Relaxed structures from a DFT study of Ir on Sc's site in Sc2O3 (Ia-3)

They can include metastable forms and reference structures, such as a clean host or a free molecule. Learned potentials proposed many of the starting structures, and made any amorphous part.

A periodic cell (IrO96Sc63, charge +3, atomic moments summing to 2.8 μB), relaxed in r2SCAN:
160
Lattice="-9.8336 -9.8336 0 -9.8336 0 -9.8336 0 -9.8336 -9.8336" pbc="T T T"
O -11.138 -11.049 -18.873
O -13.809 -13.348 -18.389
O -16.045 -15.684 -18.27
Sc -12.646 -14.746 -17.205
Sc -11.966 -9.837 -17.149
Sc -14.766 -12.3 -16.86
Sc -9.782 -7.343 -16.821
O -13.46 -10.77 -16.15
O -16.045 -13.81 -16.142
O -10.784 -11.228 -16.093
O -8.538 -8.907 -16.149
O -15.683 -18.27 -16.045
O -13.811 -16.142 -16.045
O -18.27 -16.045 -15.683
O -13.365 -13.46 -15.695
O -11.228 -8.542 -15.747
Sc -12.3 -16.86 -14.765
Sc -14.751 -14.751 -14.751
Sc -17.205 -12.646 -14.745
Sc -12.301 -11.955 -14.743
Sc -9.826 -9.843 -14.741
Sc -7.365 -7.729 -14.726
O -13.348 -18.389 -13.808
O -16.142 -16.045 -13.811
O -11.233 -13.468 -13.814
O -8.447 -11.126 -13.816
O -13.352 -8.547 -13.821
O -10.77 -16.15 -13.46
O -15.695 -13.365 -13.459
O -13.814 -11.233 -13.468
O -8.9 -8.448 -13.472
O -10.77 -6.314 -13.467
O -13.459 -15.695 -13.365
O -8.547 -13.822 -13.351
O -11.122 -10.776 -13.379
O -6.2 -8.897 -13.354
O -18.389 -13.809 -13.348
Sc -14.745 -17.205 -12.646
Sc -9.833 -12.296 -12.639
Sc -16.86 -14.766 -12.3
Sc -11.955 -14.743 -12.3
Sc -2.846 -9.885 -12.324
Sc -12.638 -9.833 -12.296
Sc -7.726 -9.837 -12.286
Sc -11.939 -4.94 -12.302
Sc -9.837 -17.149 -11.966
Sc -14.743 -12.3 -11.955
Sc -4.94 -12.303 -11.938
Sc -9.83 -7.382 -11.941
O -8.542 -15.748 -11.229
O -13.468 -13.814 -11.232
O -16.093 -10.785 -11.228
O -6.196 -10.767 -11.22
O -11.122 -8.894 -11.231
O -8.542 -5.852 -11.22
O -11.049 -18.873 -11.137
O -10.776 -13.378 -11.122
O -8.894 -11.231 -11.122
O -13.816 -8.447 -11.125
O -3.92 -8.439 -11.125
O -5.846 -6.315 -11.12
O -10.76 -3.518 -11.129
O -18.873 -11.138 -11.049
O -11.228 -16.093 -10.784
O -16.15 -13.46 -10.769
O -6.314 -13.467 -10.77
O -13.378 -11.123 -10.776
O -3.518 -11.13 -10.76
O -8.436 -8.545 -10.773
O -11.22 -6.196 -10.767
Sc -12.324 -2.847 -9.884
Sc -7.343 -16.821 -9.783
Sc -9.843 -14.741 -9.826
Sc -12.296 -12.639 -9.832
Sc -17.15 -11.966 -9.837
Sc -7.382 -11.941 -9.83
Sc -14.741 -9.827 -9.843
Sc -9.834 -9.834 -9.834
Sc -4.927 -9.841 -9.824
Sc -12.286 -7.727 -9.837
Sc -2.517 -7.701 -9.83
Sc -7.371 -7.029 -9.835
Sc -9.824 -4.927 -9.841
Sc -4.917 -4.917 -9.834
O -8.448 -13.471 -8.9
O -11.232 -11.122 -8.894
O -16.149 -8.537 -8.907
O -6.289 -8.545 -8.891
O -13.354 -6.2 -8.897
O -3.517 -6.207 -8.898
O -8.439 -3.574 -8.883
O -0.794 -8.529 -8.618
O -8.907 -16.149 -8.538
O -13.822 -13.352 -8.547
O -15.748 -11.229 -8.542
O -5.851 -11.22 -8.542
O -10.773 -8.436 -8.545
O -8.892 -6.289 -8.545
O -8.618 -0.795 -8.53
O -11.126 -13.816 -8.447
O -8.545 -10.774 -8.436
O -13.472 -8.9 -8.447
O -3.574 -8.883 -8.439
O -6.199 -5.853 -8.435
O -11.126 -3.92 -8.439
Sc -9.837 -12.286 -7.726
Sc -14.727 -7.365 -7.729
Sc -4.925 -7.367 -7.712
Sc -9.83 -2.518 -7.701
Sc -7.729 -14.727 -7.364
Sc -11.941 -9.83 -7.381
Sc -7.029 -9.835 -7.371
Sc -7.712 -4.925 -7.367
Sc -2.808 -4.902 -7.367
Sc -16.821 -9.782 -7.343
Sc -9.835 -7.371 -7.029
Sc -4.922 -2.462 -7.021
O -13.467 -10.771 -6.314
O -8.545 -8.892 -6.288
O -1.278 -5.858 -6.319
O -11.12 -5.846 -6.316
O -6.208 -3.972 -6.302
O -8.897 -13.354 -6.2
O -10.767 -11.219 -6.196
O -5.853 -8.435 -6.199
O -3.973 -6.302 -6.208
O -8.898 -3.517 -6.207
O -11.221 -8.542 -5.851
O -8.435 -6.199 -5.853
O -3.525 -3.623 -5.856
O -6.319 -1.278 -5.859
O -6.315 -11.121 -5.846
Sc -12.303 -11.939 -4.941
Sc -9.841 -9.824 -4.926
Sc -4.917 -9.834 -4.917
Sc -7.367 -7.712 -4.924
Sc -2.462 -7.021 -4.922
Sc -9.834 -4.917 -4.917
Sc -4.916 -4.916 -4.916
Sc 0 -4.917 -4.917
Sc -7.367 -2.807 -4.902
Sc -4.917 0 -4.917
O -6.302 -6.208 -3.972
O -1.398 -3.622 -3.984
O -8.439 -11.125 -3.92
O -8.883 -8.439 -3.574
O -5.856 -3.525 -3.623
O -3.984 -1.398 -3.622
O -11.13 -10.76 -3.518
O -6.207 -8.897 -3.517
O -3.622 -5.857 -3.526
Sc -9.885 -12.324 -2.846
Sc -4.902 -7.367 -2.807
Sc -7.701 -9.831 -2.518
Sc -7.021 -4.922 -2.462
O -3.622 -3.984 -1.397
O -5.858 -6.319 -1.278
O -8.529 -8.618 -0.794
Sc -4.917 -4.917 0
Ir 0 0 0

A periodic cell (IrO96Sc63, charge -4), relaxed in r2SCAN:
160
Lattice="-9.8336 -9.8336 0 -9.8336 0 -9.8336 0 -9.8336 -9.8336" pbc="T T T"
O -11.418 -11.216 -18.498
O -13.801 -13.344 -18.39
O -16.001 -15.651 -18.258
Sc -12.631 -14.724 -17.235
Sc -11.935 -9.79 -17.233
Sc -14.726 -12.28 -16.869
Sc -9.857 -7.372 -16.868
O -16.029 -13.805 -16.138
O -13.463 -10.759 -16.121
O -8.535 -8.867 -16.135
O -15.667 -18.246 -16.011
O -13.802 -16.123 -16.032
O -10.746 -11.212 -15.975
O -18.264 -16.012 -15.678
O -13.343 -13.449 -15.691
O -11.205 -8.53 -15.607
Sc -12.282 -11.921 -14.756
Sc -9.827 -9.819 -14.759
Sc -7.368 -7.704 -14.756
Sc -14.731 -19.662 -14.733
Sc -12.284 -16.862 -14.728
Sc -14.74 -14.737 -14.741
Sc -17.242 -12.649 -14.745
O -13.367 -18.369 -13.826
O -16.133 -16.023 -13.808
O -11.228 -13.456 -13.81
O -8.436 -11.122 -13.812
O -13.373 -8.546 -13.814
O -10.763 -16.139 -13.45
O -15.688 -13.337 -13.453
O -13.81 -11.229 -13.455
O -8.884 -8.426 -13.46
O -10.781 -6.309 -13.467
O -18.37 -13.846 -13.397
O -8.549 -13.806 -13.364
O -6.214 -8.893 -13.358
O -13.454 -15.683 -13.345
O -11.12 -10.764 -13.336
Sc -9.84 -12.295 -12.653
Sc -14.735 -17.232 -12.637
Sc -11.914 -14.772 -12.273
Sc -16.871 -14.715 -12.292
Sc -2.74 -9.934 -12.251
Sc -12.653 -9.834 -12.3
Sc -7.733 -9.832 -12.305
Sc -11.953 -4.918 -12.306
Sc -4.934 -12.295 -11.957
Sc -9.839 -7.37 -11.953
Sc -9.751 -17.311 -11.935
Sc -14.76 -12.275 -11.919
O -11.323 -18.448 -11.355
O -8.538 -15.615 -11.21
O -13.452 -13.812 -11.229
O -18.462 -11.631 -11.165
O -15.988 -10.763 -11.205
O -6.246 -10.781 -11.243
O -11.125 -8.899 -11.244
O -8.543 -5.876 -11.248
O -10.779 -3.625 -11.168
O -10.765 -13.335 -11.122
O -8.91 -11.225 -11.134
O -4.075 -8.47 -11.114
O -13.809 -8.426 -11.135
O -5.862 -6.305 -11.129
O -16.11 -13.472 -10.75
O -6.316 -13.457 -10.779
O -3.624 -11.151 -10.763
O -13.34 -11.112 -10.772
O -8.447 -8.55 -10.784
O -11.235 -6.236 -10.791
O -11.234 -15.975 -10.727
Sc -9.838 -9.833 -9.853
Sc -4.937 -9.835 -9.851
Sc -9.837 -4.908 -9.859
Sc -12.202 -2.722 -9.9
Sc -7.352 -16.833 -9.848
Sc -9.832 -14.77 -9.836
Sc -12.3 -12.649 -9.845
Sc -7.384 -11.944 -9.846
Sc -14.772 -9.809 -9.841
Sc -12.298 -7.723 -9.848
Sc -2.467 -7.715 -9.805
Sc -7.382 -7.022 -9.847
Sc -4.923 -4.923 -9.846
Sc -17.184 -11.971 -9.725
O -8.43 -13.459 -8.899
O -11.23 -11.118 -8.941
O -6.356 -8.551 -8.901
O -16.128 -8.517 -8.862
O -13.344 -6.199 -8.901
O -3.566 -6.201 -8.894
O -8.44 -3.7 -8.893
O -13.82 -13.362 -8.554
O -10.773 -8.443 -8.573
O -8.906 -6.343 -8.565
O -8.874 -16.135 -8.535
O -15.581 -11.178 -8.519
O -5.885 -11.247 -8.548
O -8.555 -10.773 -8.467
O -11.116 -4.031 -8.487
O -11.137 -13.805 -8.439
O -13.454 -8.87 -8.445
O -3.703 -8.915 -8.434
O -1.132 -8.248 -8.422
O -6.226 -5.861 -8.447
O -8.397 -1.141 -8.211
Sc -9.837 -12.298 -7.76
Sc -14.745 -7.359 -7.716
Sc -4.943 -7.391 -7.741
Sc -9.859 -2.406 -7.739
Sc -7.718 -14.749 -7.374
Sc -16.857 -9.837 -7.366
Sc -11.944 -9.832 -7.406
Sc -7.032 -9.846 -7.385
Sc -7.761 -4.926 -7.385
Sc -2.823 -4.94 -7.391
Sc -9.844 -7.37 -7.039
Sc -4.925 -2.457 -7.023
O -8.554 -8.89 -6.381
O -10.778 -11.232 -6.302
O -13.469 -10.77 -6.339
O -11.125 -5.843 -6.309
O -1.307 -5.835 -6.3
O -6.231 -3.983 -6.33
O -8.904 -13.355 -6.231
O -5.857 -8.46 -6.227
O -3.998 -6.333 -6.216
O -8.925 -3.546 -6.201
O -6.312 -11.13 -5.864
O -11.25 -8.527 -5.911
O -8.451 -6.214 -5.869
O -3.561 -3.663 -5.889
O -6.292 -1.293 -5.83
Sc -12.312 -11.95 -4.992
Sc -9.85 -9.823 -4.951
Sc -9.837 -14.726 -4.907
Sc -4.935 -9.844 -4.915
Sc -7.387 -7.748 -4.933
Sc -2.466 -7.021 -4.918
Sc -9.841 -4.93 -4.911
Sc -4.94 -4.933 -4.93
Sc -7.399 -2.811 -4.949
O -8.5 -11.136 -4.083
O -6.336 -6.215 -3.99
O -1.442 -3.63 -4.011
O -11.268 -10.714 -3.812
O -8.909 -8.392 -3.755
O -5.878 -3.54 -3.651
O -4.021 -1.433 -3.653
O -6.22 -8.915 -3.559
O -3.656 -5.87 -3.541
Sc -9.955 -12.165 -2.798
Sc -4.963 -7.399 -2.821
Sc -7.029 -4.918 -2.457
Sc -7.799 -9.916 -2.429
O -3.64 -3.976 -1.43
O -5.817 -6.271 -1.301
Ir -10.113 -10.211 -1.154
O -8.131 -8.393 -1.143
Sc -4.886 -4.885 -0.005

A periodic cell (IrO96Sc63, charge -3, atomic moments summing to 0.9 μB), relaxed in r2SCAN:
160
Lattice="-9.8336 -9.8336 0 -9.8336 0 -9.8336 0 -9.8336 -9.8336" pbc="T T T"
O -11.352 -11.207 -18.549
O -13.797 -13.339 -18.387
O -16.003 -15.648 -18.254
Sc -12.631 -14.727 -17.229
Sc -11.921 -9.8 -17.248
Sc -14.73 -12.281 -16.865
Sc -9.858 -7.375 -16.879
O -16.034 -13.802 -16.132
O -13.462 -10.758 -16.133
O -8.541 -8.872 -16.142
O -15.675 -18.25 -16.019
O -13.802 -16.128 -16.03
O -10.75 -11.218 -15.989
O -18.269 -16.016 -15.679
O -13.348 -13.451 -15.689
O -11.211 -8.536 -15.629
Sc -12.285 -11.92 -14.76
Sc -9.83 -9.822 -14.762
Sc -7.376 -7.71 -14.758
Sc -14.748 -19.66 -14.749
Sc -12.284 -16.86 -14.731
Sc -14.744 -14.739 -14.743
Sc -17.238 -12.642 -14.736
O -13.372 -18.374 -13.829
O -16.137 -16.027 -13.81
O -11.229 -13.453 -13.811
O -8.439 -11.123 -13.812
O -13.376 -8.547 -13.814
O -10.755 -16.125 -13.454
O -15.693 -13.342 -13.452
O -13.813 -11.229 -13.458
O -8.89 -8.43 -13.461
O -10.782 -6.315 -13.466
O -18.381 -13.834 -13.378
O -8.547 -13.805 -13.365
O -6.215 -8.894 -13.36
O -13.454 -15.687 -13.346
O -11.122 -10.763 -13.342
Sc -9.84 -12.292 -12.652
Sc -14.741 -17.228 -12.644
Sc -11.921 -14.757 -12.281
Sc -16.871 -14.726 -12.292
Sc -2.798 -9.92 -12.274
Sc -12.654 -9.834 -12.299
Sc -7.734 -9.834 -12.304
Sc -11.956 -4.931 -12.3
Sc -4.936 -12.298 -11.95
Sc -9.735 -17.214 -11.942
Sc -14.76 -12.279 -11.925
Sc -9.84 -7.377 -11.949
O -11.248 -18.502 -11.414
O -8.537 -15.587 -11.207
O -13.454 -13.811 -11.23
O -16.006 -10.769 -11.204
O -6.242 -10.776 -11.24
O -11.128 -8.903 -11.239
O -8.542 -5.878 -11.243
O -10.777 -3.627 -11.161
O -10.772 -13.335 -11.12
O -18.517 -11.581 -11.121
O -8.909 -11.227 -11.131
O -4.035 -8.474 -11.127
O -13.812 -8.429 -11.132
O -5.858 -6.315 -11.129
O -11.216 -15.992 -10.751
O -16.112 -13.478 -10.755
O -6.313 -13.451 -10.774
O -3.617 -11.151 -10.765
O -13.348 -11.114 -10.773
O -8.448 -8.552 -10.781
O -11.234 -6.239 -10.786
Sc -12.213 -2.744 -9.888
Sc -7.348 -16.824 -9.839
Sc -9.834 -14.753 -9.825
Sc -12.304 -12.646 -9.84
Sc -7.385 -11.939 -9.842
Sc -14.769 -9.81 -9.839
Sc -9.841 -9.833 -9.848
Sc -4.934 -9.837 -9.845
Sc -12.299 -7.725 -9.844
Sc -2.454 -7.711 -9.826
Sc -7.38 -7.028 -9.845
Sc -9.834 -4.921 -9.848
Sc -4.918 -4.929 -9.846
Sc -17.165 -11.98 -9.722
O -8.434 -13.453 -8.891
O -11.233 -11.119 -8.929
O -6.346 -8.553 -8.901
O -16.134 -8.518 -8.87
O -13.346 -6.199 -8.897
O -3.546 -6.211 -8.905
O -8.429 -3.705 -8.89
O -13.821 -13.369 -8.551
O -10.776 -8.443 -8.565
O -8.899 -6.349 -8.557
O -8.876 -16.128 -8.538
O -15.588 -11.186 -8.522
O -5.881 -11.241 -8.546
O -8.556 -10.77 -8.459
O -1.119 -8.261 -8.454
O -11.114 -4.028 -8.479
O -11.136 -13.803 -8.437
O -13.459 -8.875 -8.443
O -3.686 -8.917 -8.447
O -6.214 -5.867 -8.447
O -8.412 -1.128 -8.259
Sc -9.839 -12.293 -7.747
Sc -14.748 -7.36 -7.716
Sc -4.931 -7.397 -7.741
Sc -9.841 -2.423 -7.733
Sc -7.721 -14.745 -7.368
Sc -16.868 -9.838 -7.378
Sc -11.947 -9.832 -7.399
Sc -7.032 -9.844 -7.381
Sc -7.746 -4.937 -7.379
Sc -2.819 -4.94 -7.388
Sc -9.845 -7.374 -7.034
Sc -4.922 -2.462 -7.02
O -8.555 -8.896 -6.359
O -10.782 -11.232 -6.278
O -13.468 -10.772 -6.332
O -11.125 -5.848 -6.309
O -1.304 -5.838 -6.301
O -6.223 -3.986 -6.325
O -8.903 -13.35 -6.217
O -5.861 -8.454 -6.221
O -3.993 -6.33 -6.218
O -8.91 -3.546 -6.202
O -6.319 -11.126 -5.859
O -11.249 -8.532 -5.898
O -8.452 -6.219 -5.86
O -3.55 -3.658 -5.881
O -6.301 -1.293 -5.841
Sc -12.313 -11.948 -4.975
Sc -9.837 -14.736 -4.909
Sc -9.851 -9.829 -4.946
Sc -4.931 -9.843 -4.918
Sc -7.393 -7.753 -4.923
Sc -2.466 -7.028 -4.922
Sc -9.838 -4.919 -4.919
Sc -4.935 -4.935 -4.928
Sc -7.394 -2.811 -4.943
O -8.502 -11.134 -4.027
O -6.336 -6.219 -3.985
O -1.435 -3.631 -3.999
O -11.239 -10.73 -3.747
O -8.926 -8.413 -3.719
O -4.02 -1.423 -3.65
O -5.871 -3.538 -3.648
O -6.227 -8.923 -3.549
O -3.655 -5.874 -3.539
Sc -9.946 -12.211 -2.804
Sc -4.961 -7.397 -2.814
Sc -7.018 -4.907 -2.459
Sc -7.784 -9.883 -2.41
O -3.637 -3.978 -1.425
O -5.817 -6.266 -1.297
O -8.15 -8.358 -1.157
Ir -10.172 -10.253 -1.05
Sc -4.887 -4.886 0

A periodic cell (IrO48Sc31, charge -3, atomic moments summing to 0.9 μB), relaxed in r2SCAN with forces of up to 0.42 eV/Å left:
80
Lattice="0 0 -9.8336 0 9.8336 0 9.8336 0 0" pbc="T T T"
Sc 4.967 4.901 -9.832
Sc 7.353 7.059 -9.804
O 3.51 1.308 -8.9
O 6.348 3.613 -8.877
O 1.451 6.231 -8.734
O 8.23 8.5 -8.716
O 0.957 3.573 -8.576
O 1.265 8.885 -8.576
O 6.153 0.933 -8.452
O 8.756 1.51 -8.468
O 8.578 5.85 -8.486
O 5.863 6.296 -8.512
O 4.004 8.47 -8.532
O 3.658 3.983 -8.408
Sc 9.784 7.426 -7.765
Sc 4.923 2.462 -7.723
Sc 7.713 0.051 -7.38
Sc 2.103 4.916 -7.359
Sc 7.048 4.925 -7.39
Sc 2.774 9.832 -7.437
Sc 9.821 2.466 -7.081
Sc 4.915 7.396 -7.024
O 1.276 0.918 -6.347
O 8.523 3.968 -6.332
O 3.622 5.881 -6.287
O 6.189 8.916 -6.282
O 3.961 1.39 -6.228
O 5.84 3.541 -6.2
O 0.889 6.353 -6.221
O 8.914 8.466 -6.178
O 1.368 3.624 -5.883
O 3.483 8.567 -5.869
O 8.458 1.305 -5.793
O 6.319 6.215 -5.844
Sc 9.802 4.943 -4.956
Sc 4.897 0.008 -4.915
Sc 9.824 0.003 -4.893
Sc 2.448 2.141 -4.935
Sc 7.37 2.813 -4.916
Sc 4.881 4.936 -4.887
Sc 2.402 7.028 -4.927
Sc 7.395 7.745 -4.904
O 6.276 1.309 -3.987
O 3.527 3.637 -4.019
O 8.454 6.231 -3.954
O 1.38 8.525 -3.875
O 0.933 1.424 -3.682
O 1.314 5.743 -3.737
O 8.875 3.527 -3.647
O 3.946 6.359 -3.594
O 5.845 8.454 -3.629
O 8.505 8.932 -3.558
O 3.619 0.966 -3.542
O 6.187 3.989 -3.53
Sc 4.869 2.51 -2.809
Sc 0.024 7.383 -2.652
Sc 7.027 0.009 -2.453
Sc 7.713 4.905 -2.454
Sc 2.091 0.068 -2.442
Sc 2.677 5.157 -2.317
Sc 0.02 2.454 -2.104
Sc 4.931 7.376 -2.08
O 8.583 0.921 -1.462
O 1.291 3.938 -1.422
O 6.193 5.833 -1.411
O 1.371 6.549 -1.413
O 3.574 8.89 -1.419
O 5.849 1.417 -1.3
O 3.968 3.592 -1.291
O 8.703 6.326 -1.31
O 1.55 1.414 -1.067
O 8.468 3.636 -0.971
O 6.271 8.565 -0.944
O 3.732 6.258 -0.794
Ir 0.136 9.496 -0.42
Sc 0.168 5.149 -0.163
Sc 2.373 7.688 -0.075
Sc 4.885 0.011 -0.009
Sc 7.436 2.112 -0.002
Sc 2.454 2.844 -0.005

A periodic cell (IrO48Sc31, charge +3, net moment 3 μB), relaxed in HSE06:
80
Lattice="0 0 -9.8336 0 9.8336 0 9.8336 0 0" pbc="T T T"
Sc 2.495 2.844 -9.777
O 8.547 8.628 -9.063
O 3.553 1.305 -8.899
O 6.316 3.625 -8.9
O 1.382 6.26 -8.886
O 9.059 1.285 -8.631
O 5.854 6.318 -8.559
O 1.203 9.06 -8.551
O 6.258 0.949 -8.454
O 0.936 3.554 -8.531
O 8.537 5.919 -8.454
O 3.913 8.452 -8.54
O 3.627 3.981 -8.439
Sc 4.937 2.477 -7.712
Sc 9.832 7.317 -7.707
Sc 2.121 4.937 -7.359
Sc 7.026 4.935 -7.369
Sc 7.703 0.001 -7.321
Sc 2.844 0.06 -7.339
Sc 0.059 2.497 -6.991
Sc 4.896 7.365 -7.029
O 1.304 0.938 -6.282
O 8.556 3.978 -6.319
O 3.618 5.868 -6.296
O 8.883 8.451 -6.263
O 6.206 8.897 -6.321
O 3.981 1.397 -6.207
O 5.867 3.54 -6.216
O 0.935 6.318 -6.21
O 8.452 1.294 -5.922
O 1.397 3.628 -5.854
O 6.293 6.214 -5.872
O 3.515 8.558 -5.858
Sc 0 -0.001 -4.918
Sc 4.916 0 -4.919
Sc 2.476 2.123 -4.897
Sc 7.364 2.805 -4.939
Sc -0.001 4.916 -4.919
Sc 4.916 4.917 -4.92
Sc 2.467 7.027 -4.901
Sc 7.354 7.711 -4.94
O 6.317 1.276 -3.98
O 3.54 3.62 -3.967
O 8.435 6.205 -3.986
O 1.381 8.537 -3.917
O 0.948 1.383 -3.576
O 8.896 3.515 -3.629
O 3.964 6.293 -3.621
O 5.85 8.436 -3.631
O 8.527 8.896 -3.557
O 3.625 0.936 -3.518
O 6.213 3.965 -3.542
O 1.275 5.856 -3.519
Sc 4.935 2.467 -2.808
Sc 9.771 7.336 -2.848
Sc 2.127 0 -2.519
Sc 2.803 4.896 -2.47
Sc 7.711 4.897 -2.48
Sc 6.987 9.772 -2.499
Sc -0.001 2.516 -2.132
Sc 4.896 7.357 -2.125
O 1.293 3.914 -1.383
O 6.204 5.85 -1.4
O 3.571 8.883 -1.386
O 8.628 0.773 -1.289
O 5.918 1.381 -1.297
O 3.978 3.517 -1.279
O 8.896 6.279 -1.307
O 0.773 8.548 -1.207
O 8.449 3.573 -0.953
O 3.515 6.207 -0.94
O 6.279 8.528 -0.939
O 1.284 1.204 -0.775
Sc 7.336 6.987 -0.063
Ir 9.831 0 -0.003
Sc 7.318 2.128 -0.002
Sc 4.916 4.917 -0.001
Sc 9.831 4.917 -0.002
Sc 2.515 7.704 -0.002
Sc 4.915 9.832 -0.003

A periodic cell (IrO48Sc31, charge +2, net moment 2 μB), relaxed in HSE06:
80
Lattice="0 0 -9.8336 0 9.8336 0 9.8336 0 0" pbc="T T T"
Sc 7.337 2.114 -9.832
Sc 2.477 2.827 -9.791
O 8.529 8.61 -9.003
O 3.545 1.3 -8.9
O 6.315 3.626 -8.897
O 1.386 6.241 -8.89
O 8.999 1.303 -8.613
O 5.857 6.317 -8.556
O 0.935 3.547 -8.536
O 8.539 5.906 -8.453
O 3.925 8.449 -8.543
O 1.222 9.001 -8.532
O 6.241 0.945 -8.448
O 3.624 3.978 -8.443
Sc 4.929 2.471 -7.72
Sc 0.003 7.339 -7.722
Sc 2.826 0.045 -7.358
Sc 2.115 4.93 -7.364
Sc 7.024 4.932 -7.371
Sc 7.718 9.828 -7.341
Sc 0.044 2.477 -7.009
Sc 4.901 7.369 -7.028
O 1.299 0.936 -6.289
O 8.553 3.974 -6.321
O 3.62 5.865 -6.3
O 6.207 8.895 -6.318
O 3.978 1.393 -6.211
O 5.863 3.536 -6.216
O 0.938 6.316 -6.211
O 8.887 8.446 -6.243
O 8.448 1.294 -5.909
O 1.392 3.624 -5.858
O 6.295 6.212 -5.867
O 3.514 8.553 -5.861
Sc 4.915 0 -4.919
Sc 9.832 0 -4.92
Sc 2.471 2.116 -4.906
Sc 7.367 2.809 -4.934
Sc 4.915 4.916 -4.919
Sc 9.832 4.917 -4.92
Sc 2.463 7.025 -4.903
Sc 7.361 7.717 -4.934
O 6.317 1.28 -3.978
O 3.534 3.621 -3.971
O 8.439 6.208 -3.98
O 1.382 8.54 -3.93
O 0.944 1.387 -3.595
O 8.894 3.517 -3.628
O 3.968 6.297 -3.624
O 5.854 8.44 -3.627
O 3.624 0.938 -3.519
O 6.211 3.968 -3.539
O 1.278 5.857 -3.518
O 8.532 8.896 -3.549
Sc 4.93 2.464 -2.811
Sc 9.788 7.354 -2.829
Sc 2.113 0.004 -2.496
Sc 2.808 4.902 -2.467
Sc 7.715 4.902 -2.474
Sc 7.005 9.789 -2.481
Sc 9.828 2.494 -2.117
Sc 4.901 7.362 -2.119
O 1.293 3.927 -1.387
O 6.208 5.855 -1.395
O 3.592 8.889 -1.389
O 8.609 0.832 -1.306
O 5.905 1.384 -1.297
O 3.974 3.515 -1.283
O 8.895 6.286 -1.302
O 0.831 8.53 -1.226
O 8.445 3.592 -0.947
O 3.516 6.208 -0.94
O 6.285 8.534 -0.94
O 1.303 1.224 -0.835
Ir 0 -0.001 -0.002
Sc 4.916 0 -0.002
Sc 0 4.917 -0.003
Sc 4.915 4.916 -0.003
Sc 7.354 7.007 -0.046
Sc 2.493 7.72 -0.008

A periodic cell (IrO48Sc31, charge +1, net moment 1 μB), relaxed in HSE06 with forces of up to 0.10 eV/Å left:
80
Lattice="0 0 -9.8336 0 9.8336 0 9.8336 0 0" pbc="T T T"
Sc 7.362 2.101 -9.822
Sc 2.465 2.811 -9.81
O 8.506 8.604 -8.98
O 3.539 1.291 -8.904
O 6.312 3.623 -8.897
O 1.392 6.221 -8.9
O 8.925 1.347 -8.575
O 5.863 6.313 -8.559
O 3.945 8.445 -8.55
O 0.941 3.537 -8.544
O 3.625 3.969 -8.451
O 8.546 5.894 -8.455
O 1.255 8.957 -8.535
O 6.217 0.938 -8.448
Sc 4.926 2.462 -7.726
Sc 0.014 7.361 -7.747
Sc 2.817 0.024 -7.376
Sc 7.733 0.006 -7.364
Sc 2.113 4.921 -7.377
Sc 7.027 4.924 -7.381
Sc 0.022 2.457 -7.03
Sc 4.908 7.37 -7.034
O 1.298 0.932 -6.3
O 8.55 3.972 -6.321
O 3.626 5.855 -6.309
O 6.21 8.889 -6.321
O 3.975 1.386 -6.216
O 5.865 3.528 -6.216
O 0.94 6.31 -6.222
O 8.895 8.443 -6.246
O 8.452 1.289 -5.883
O 1.393 3.619 -5.865
O 6.303 6.206 -5.871
O 3.521 8.544 -5.869
Sc 2.465 2.104 -4.911
Sc 7.376 2.804 -4.931
Sc 0.003 4.911 -4.924
Sc 4.92 4.911 -4.925
Sc 2.463 7.017 -4.919
Sc 7.374 7.718 -4.937
Sc 0.003 9.827 -4.924
Sc 4.92 9.828 -4.925
O 6.318 1.278 -3.98
O 3.537 3.615 -3.978
O 8.447 6.203 -3.985
O 1.388 8.532 -3.966
O 0.943 1.379 -3.604
O 8.899 3.511 -3.627
O 3.974 6.293 -3.632
O 5.863 8.436 -3.633
O 3.629 0.933 -3.529
O 6.213 3.966 -3.54
O 1.289 5.851 -3.528
O 8.541 8.89 -3.549
Sc 4.93 2.451 -2.814
Sc 9.816 7.366 -2.819
Sc 2.811 4.896 -2.469
Sc 7.726 4.902 -2.473
Sc 2.106 9.816 -2.486
Sc 7.021 9.797 -2.473
Sc 9.825 2.46 -2.102
Sc 4.914 7.36 -2.122
O 1.292 3.928 -1.393
O 6.213 5.851 -1.399
O 3.621 8.883 -1.402
O 8.583 0.863 -1.314
O 5.894 1.377 -1.298
O 3.976 3.509 -1.29
O 8.899 6.285 -1.305
O 0.915 8.474 -1.273
O 8.446 3.6 -0.951
O 3.527 6.197 -0.953
O 1.333 1.217 -0.869
O 6.301 8.53 -0.944
Sc 0.002 4.91 -0.008
Sc 4.92 4.912 -0.007
Sc 7.374 7.01 -0.04
Sc 2.478 7.72 -0.026
Ir 0.003 9.828 -0.007
Sc 4.919 9.827 -0.009
